monoclinic AsTe2 (space group C2/m), uniaxially strained by -3% along [100], zero transverse strain by rev-vdW-DF2 => ΔE vs. the undeformed cell 6.581 meV atom⁻¹, longitudinal stress in uniaxial tension (+) or compression (−) -2.282 GPa
rhombohedral HfWZr2C4 (space group R-3m) by LDA (remark: doubtful: it includes the strain energy of another functional's geometry) => ΔEf -0.78 eV atom⁻¹
C7H7FO4 (space group P-1) by r2SCAN+D3(BJ) (remark: doubtful) => mh* (harmonic average over directions) 3.023 m_0
C7H8O2Te (space group P-1), at 1 GPa by r2SCAN+D3(BJ)-ATM => cell volume per atom 9.9 Å³ per atom
orthorhombic LiMgIr4Sn4 (space group Pmm2), -1.5% biaxial strain parallel to (001) by PET-MAD-S 1.6 (machine-learned potential) => cell volume per atom 18.3 Å³ per atom
cubic KVBr6 (space group F-43m) by evGW@r2SCAN => strong optical absorption onset E_onset at 10 μm⁻¹ 3.422 eV, 589 nm reflectivity 15.57 %, n at 589 nm 2.304, k at 589 nm 0.000, n at 193 nm 0.912, k at 193 nm 0.726
rhombohedral LiBiSi2O6 (space group R3) by HSE06 => cell volume per atom 9.1 Å³ per atom
MnSn6 (space group Cmcm) by PBEsol => N(E) within ~0.4 eV of EF 0.623 states/eV per atom, spin polarisation in the vicinity of the Fermi level -14.83 %, largest on-site spin moment 3.214 Bohr magnetons
rhombohedral Hf2Mn3Ru (space group R-3m) by LDA => net magnetic moment μ 0.05 Bohr magnetons per atom
orthorhombic HfNi3 (space group Pmmn), lattice fixed to that of NbNi3 by PBEsol => Debye temperature from elastic constants 393.4 K
trigonal LaScAl2O6 (space group P-3m1) by MACE-MPA-0 (machine-learned potential) => bulk modulus 154 GPa
trigonal BaNbSb2O8 (space group P-3m1) by MACE-MPA-0 (machine-learned potential) => elastic constant C11 60.42 GPa, elastic constant C12 51.51 GPa, elastic constant C13 20.46 GPa, elastic constant C33 68.22 GPa, elastic constant C44 6.73 GPa
Ti2TaNbCu2Al10 (space group I4/mmm) by MACE-MPA-0 (machine-learned potential) => elastic constant C44 87.33 GPa, ν (Hill average) 0.262, longitudinal sound velocity vl (polycrystalline) 6.947 km/s, transverse sound velocity vt of the polycrystalline aggregate 3.944 km/s, Debye temperature from elastic constants 526.1 K
rhombohedral WSe2 (space group R-3m) by r2SCAN+rVV10 => cell volume per atom 20.5 Å³ per atom; vs expt.: WSe2 (P63/mmc): volume 20.15 Å³/atom (diffraction)
hexagonal ordered Sn2NTe0.5Se0.5 (space group P-6m2) by PET-MAD-S 1.6 (machine-learned potential) => ΔEf 0.34 eV atom⁻¹
rhombohedral BaNiS2O8 (space group R-3), lattice fixed to that of BaNiSe2O8 by LAK => net magnetic moment μ 0.17 Bohr magnetons per atom
SrTeF6 (space group C2/m) by optB88-vdW (remark: doubtful: it includes the strain energy of another functional's geometry) => ΔEf -2.80 eV atom⁻¹
CdGa4As4Se (space group R3m) by PBEsol (remark: doubtful: the gap is so narrow that the bands may be inverted) => CBM effective mass 0.02 m_0
orthorhombic CClF3 (space group Cmc2_1), under 3 GPa by MACE-MPA-0+D3(BJ) (machine-learned potential) => cell volume per atom 13.8 Å³ per atom
orthorhombic CsPbI3 (space group Cmcm), -0.8% biaxial strain parallel to (001) by WC => ΔE vs. the undeformed cell 0.712 meV atom⁻¹, average in-plane stress (tensile positive) -0.203 GPa
tetragonal SrSc2TiO6 (space group P4/mmm), lattice fixed to that of SrSc2HfO6 by PBEsol+DMFT => largest long-lived d-shell local moment in the paramagnetic state 0.000 Bohr magnetons, largest unscreened (instantaneous) d-shell local moment 1.180 Bohr magnetons
tetragonal VMnFe (space group P4/nmm) by LAK (remark: doubtful) => N(E) within ~0.2 eV of EF 0.444 states/eV per atom, spin polarisation in the vicinity of the Fermi level 15.10 %, largest on-site spin moment 3.831 Bohr magnetons
trigonal HfVSe3Te (space group P3m1) by r2SCAN+rVV10 => ΔEf -1.08 eV atom⁻¹
trigonal KTlZn2P2 (space group P-3m1) by HSE06 => theoretical lowest direct band-gap energy E_dir 1.847 eV
orthorhombic Ag2GaBSe4 (space group Aem2) by PBEsol => cell volume per atom 21.7 Å³ per atom
triclinic Y4N2STeSe (space group P-1), P-1 configuration, 80% heteroatomic pairs by M06-SX (remark: doubtful: it includes the strain energy of another functional's geometry) => total energy with respect to the Cm-ordered phase 0.538 meV atom⁻¹
orthorhombic Ga5NPAs3 (space group Imm2) by HSE06 => theoretical band gap Eg 0.93 eV
tetragonal Co3Al (space group P4/mmm) by RPA@PBEsol (remark: doubtful: it includes the strain energy of another functional's geometry) => ΔEf -0.16 eV atom⁻¹
orthorhombic NiCuAl2 (space group Imm2) by PBEsol => N(E) within ~0.2 eV of EF 0.392 states/eV per atom, average electron speed at the Fermi level 6.508 10⁵ m/s
Sn2ZnO2Cl2 (space group C2/m) by r2SCAN => CBM effective mass 0.49 m_0
NbSe2 (space group P63/mmc), -3% biaxial strain in the (0001) plane by rev-vdW-DF2 => cell volume per atom 20.6 Å³ per atom; vs expt.: unstrained NbSe2 (P-6m2): volume 21.56 Å³/atom (diffraction)
orthorhombic Pd5Au (space group Cmmm) by r2SCAN => cell volume per atom 15.4 Å³ per atom